DFT results

## FeS (P4/nmm), +2% uniaxial strain along [100], other dimensions held
HISS results
calculated band gap: 0.0 eV
expt.: FeS (P-62c): band gap = 0.1 eV (p-type)

## α-Bi2SeO5, -0.8% biaxial strain parallel to (100)
r2SCAN+D3(BJ) results
lowest optical phonon at the zone centre (negative if imaginary): 20.89 cm⁻¹

## ordered Si0.5Ge0.5 (I212121)
HSE12 results
calculated smallest direct gap: 1.429 eV

## Al1 B1 Ti3 (Pm-3m)
PBEsol+DMFT results
largest lasting moment of a d shell in the paramagnet: 0.115 μB
largest instantaneous moment of a d shell: 1.603 μB
mass enhancement of the quasiparticles: 1.182

## Zr3NbN4 (Pm-3m), on the lattice of Ti3NbN4
HSE results
density of states within about 0.2 eV of the Fermi level: 0.258 states/eV per atom

## CaF2 (calcium fluoride) (Pnma)
MS1 results
volume: 13 Å³/atom
expt.: CaF2 (Fm-3m): volume = 13.59 Å³/atom (diffraction)

## Co1 O2 Se2 Sr2 Zn1 (P3m1)
GGA-PBEsol results
remark: not the ground state
volume: 20 Å³/atom

## high-temperature hexagonal barium monoaluminate, [1-100]–[0001] shear strain: +1.8%
HSE06+BSE results
refractive index at 589 nm with excitons: 1.792
expt.: unstrained BaAl2O4 (P63): refractive index = 1.683 (at 589 nm)

## Bi1 Hf2 Na1 O6 (R3)
HSE03+SOC results
volume: 14 Å³/atom

## YAlO3 (yttrium orthoaluminate) (R3c), lattice parameters set to BiAlO3 values
DD-RSH-CAM results
calculated band gap: 8.2 eV

## Ag1 Au2 Zn1 (P4/mmm)
HISS results
calculated band gap: 0.0 eV

## In2Ga3As3Bi2 (R3m)
N12 results
volume: 29 Å³/atom

## SrPtO3 (Imma), +2% biaxial strain in the (100) plane, other dimensions held
HLE17 results
calculated smallest direct gap: 0.368 eV

## Al2 As3 Ga1 (Immm)
PET-OMAD-S (machine-learned potential) results
remark: without LO-TO splitting
top optical phonon: 229 cm-1

## TaAlCo4 (F-43m)
r²SCAN results
lowest optical phonon at the zone centre (negative if imaginary): 41.49 cm⁻¹

## K6 O2 S1 (P-31m), at p = 6 GPa
HSE results
remark: without LO-TO splitting
top optical phonon: 360 cm-1

## C3 Ge1 Sn1 Zr3 (Amm2)
OFR2 results
density of states within about 0.2 eV of the Fermi level: 0.351 states/eV per atom

## Li2GaAlO4 (I-4)
PET-MAD-S 1.6 (machine-learned potential) results
bulk modulus: 101 GPa

## orthorhombic perovskite potassium niobium oxide, -1.2% biaxial strain parallel to (001)
GGA-PBEsol results
energy relative to the unstrained cell: 3.997 meV/atom
mean in-plane stress, positive in tension: -4.207 GPa

## As1 Au3 Te4 (I-42m)
GGA-PBEsol results
density of states within about 0.2 eV of the Fermi level: 0.436 states/eV per atom

## ordered Cd0.75Zn0.25S0.125Se0.875 (P3m1)
r2SCAN+SOC results
volume: 27 Å³/atom

## ZnO2 (Pa-3)
HSE results
lattice constant a: 4.885 Å
density: 5.548 g/cm³
mean distance to the nearest neighbour: 1.670 Å
shortest distance from O to its first shell of neighbours: 1.451 Å
longest distance from O to its first shell of neighbours: 1.451 Å
expt.: a = 4.871 Å (cubic, X-ray diffraction), density = 5.5 g/cm³

## CaLuZn (I4mm)
SevenNet-l3i5 (machine-learned potential) results
remark: without LO-TO splitting
top optical phonon: 138 cm-1

## Ca1 Mg2 O8 P2 (P-3)
GGA-PBEsol results
mean electron mass: 0.50 m_e

## CdGeP2 (cadmium germanium phosphide) (P-4m2)
PET-OMat-S (machine-learned potential) results
volume: 23 Å³/atom
expt.: CdGeP2 (I-42d): volume = 22.15 Å³/atom (diffraction)

## Li1 Sb1 Sr1 (P4/nmm)
PET-OMat-S (machine-learned potential) results
energy of formation: -0.9 eV/atom

## Al2 N1 P1 (R3m)
GGA-PBEsol results
lowest optical phonon at the zone centre (negative if imaginary): 148.0 cm⁻¹

## 3R-cuprous aluminate
SevenNet-0 (machine-learned potential) results
remark: without LO-TO splitting
top optical phonon: 686 cm-1
expt.: highest zone-centre phonon = 767 cm⁻¹ (delafossite, powder, Raman spectroscopy)

## Ni1 V5 (P2/m)
PET-OMat-S (machine-learned potential) results
lowest optical phonon at the zone centre (negative if imaginary): 143.9 cm⁻¹

## tetrataenite (NiFe), +0.5% biaxial strain parallel to (110)
LDA results
volume: 11 Å³/atom
expt.: unstrained NiFe (P4/mmm): volume = 11.49 Å³/atom (diffraction)

## C1 Sn1 V2 (R-3m)
optB86b-vdW results
volume: 14 Å³/atom

## Ge4 Mg3 Sr5 (P-43m)
r²SCAN results
shear modulus (Hill average): 11.87 GPa
Young's modulus (Hill average): 32.00 GPa
highest zone-centre vibration of the computed cell: 210.6 cm⁻¹
energy of mixing from Mg2Ge and Sr2Ge in the Fm-3m structure: 48.56 meV/atom
Poisson's ratio (Hill average): 0.348
longitudinal speed of sound in a polycrystal: 3.781 km/s